Lattice constant c: calculated and measured

### Na2Ti2Sb2O (I4/mmm)
| source | value | notes |
|---|---|---|
| DFT (LDA) | 16.39 Å | calculated |
| hybrid DFT (HSE06) | 16.43 Å | calculated |
| PBE0 | 16.44 Å | calculated |
| lab | 16.56 Å | diffraction |
| lab | 16.561 Å | anti-K2NiF4 type |
| lab | 16.558 Å | anti-K2NiF4 type, 150 K, powder neutron diffraction |

### YFe4Ge2 (P42/mnm)
| source | value | notes |
|---|---|---|
| DFT-PBEsol | 3.741 Å | calculated |
| lab | 3.867 Å | polycrystal, 293 K, neutron powder diffraction |

### Np2Se5 (P42/nmc)
| source | value | notes |
|---|---|---|
| DFT-PBEsol | 10.31 Å | calculated |
| lab | 10.643 Å | 100 K, diffraction |

### Zr6FeTe2 (P-62m)
| source | value | notes |
|---|---|---|
| DFT-PBE | 3.599 Å | calculated |
| DFT-PBEsol | 3.552 Å | calculated |
| DFT (r2SCAN) | 3.605 Å | calculated |
| lab | 3.626 Å | single crystal, single-crystal diffraction |

### HoNi2B2C (I4/mmm)
| source | value | notes |
|---|---|---|
| DFT-PBEsol | 10.34 Å | calculated |
| lab | 10.56 Å | diffraction |
| lab | 10.528 Å | 295 K, neutron diffraction |

### AgIn5Te8 (P-42m)
| source | value | notes |
|---|---|---|
| DFT (r2SCAN) | 12.76 Å | calculated |
| lab | 12.456 Å | polycrystal, powder X-ray diffraction |

### 3R-MoSe2 (R3m)
| source | value | notes |
|---|---|---|
| rev-vdW-DF2 | 19.46 Å | calculated |
| rVV10 | 19.6 Å | calculated |
| r2SCAN+D3(BJ) | 19.45 Å | calculated |
| lab | 19.392 Å | 3-layer polytype, powder |

### TmFe4Al8 (I4/mmm)
| source | value | notes |
|---|---|---|
| DFT-PBE | 5.014 Å | calculated |
| lab | 5.015 Å | CeMn4Al8 type |

### Y2RhSi3 (P63/mmc)
| source | value | notes |
|---|---|---|
| DFT (r2SCAN) | 7.962 Å | calculated |
| lab | 7.829 Å | - |
| lab | 7.893 Å | AlB2-derived hexagonal, powder X-ray diffraction |

### U2BiN2 (I4/mmm)
| source | value | notes |
|---|---|---|
| DFT-PBEsol | 12.32 Å | calculated |
| lab | 12.548 Å | - |

### NaBa3IrO6 (R-3c)
| source | value | notes |
|---|---|---|
| DFT (r2SCAN) | 11.87 Å | calculated |
| lab | 11.905 Å | K4CdCl6 type |

### Rb4Au7Sn2 (R-3m)
| source | value | notes |
|---|---|---|
| DFT (r2SCAN) | 29.19 Å | calculated |
| DFT-PBEsol | 28.94 Å | calculated |
| DFT-PBE | 29.54 Å | calculated |
| lab | 29.09 Å | diffraction |